Computed values

Ba4PtCuZn2 (Amm2, No. 38)
functional: r2SCAN+rVV10
volume per atom: 37 Å³/atom

hcp Dy
functional: r2SCAN+rVV10
volume per atom: 32 Å³/atom
measured: volume = 31.53 Å³/atom (49 K, diffraction)

Nb (Im-3m)
functional: B3LYP
volume per atom: 18 Å³/atom
measured: volume = 18.07 Å³/atom (diffraction)

Sr2LaWN4 (Pmn21, No. 31)
functional: r²SCAN
volume per atom: 20 Å³/atom